* K2Te2 (P63/mmc): DFT-r2SCAN formation energy -1.02 eV/atom
* Na3GeTaSi3O12 (Cc): DFT-r2SCAN formation energy -2.65 eV/atom
* Ti3Co2Zn3 (R-3m): DFT-r2SCAN formation energy -0.24 eV/atom
* InWO4 (Cmmm): DFT-r2SCAN formation energy -2.03 eV/atom
* Mg₂AgIn (Fm-3m): DFT-r2SCAN formation energy -0.14 eV/atom
* Y₆Al₃O (Cmc2₁): DFT-r2SCAN formation energy -0.86 eV/atom
* gadolinium sulfofluoride (P4/nmm): DFT-r2SCAN formation energy -3.31 eV/atom
* Pd₆SnBi₂ (I4mm): r²SCAN+rVV10 formation energy -0.36 eV/atom
* CoNiSi₄ (P4/mmm): DFT-r2SCAN formation energy -0.42 eV/atom
* Al2VO5 (C2/c): r²SCANh formation energy -3.07 eV/atom
* Na₂HgSnS₄ (I-4): DFT-r2SCAN formation energy -0.80 eV/atom
* HfTaPd6 (P4/mmm): DFT-r2SCAN formation energy -0.66 eV/atom
* TlNbTeO₆ (Ima2): DFT-r2SCAN formation energy -1.82 eV/atom
* Hg₂CdSe₃ (Cc): r²SCAN+rVV10 formation energy -0.39 eV/atom
* Nd₂BiO₂ (I4/mmm): DFT-PBEsol formation energy -2.61 eV/atom
* calcium monoaluminate (Fd-3m): DFT-r2SCAN formation energy -3.18 eV/atom; vs measured: CaAl2O4 (P21/c): formation enthalpy -2327 kJ/mol (298 K)
* In₂Sb₂Te₅ (P-3m1): r²SCAN+rVV10 formation energy -0.21 eV/atom
* Cu₂CdSiSeS₃ (Cm): DFT-r2SCAN formation energy -0.60 eV/atom
* Mg₂Cu (Fddd): DFT-r2SCAN formation energy -0.10 eV/atom; vs measured: formation enthalpy -29.41 kJ/mol (calorimetry)
* MnNi₄ (Cmmm): DFT-r2SCAN formation energy -0.16 eV/atom
* GeNb2O6 (Cc): r²SCAN+rVV10 formation energy -2.58 eV/atom
* Bi6MoO12 (R-3): r²SCAN+rVV10 formation energy -1.54 eV/atom
* Sr₅Nb₅O₁₇ (Pnnm): DFT-HSE06 formation energy -3.01 eV/atom
* spinel MgRh₂O₄: r²SCANh formation energy -1.57 eV/atom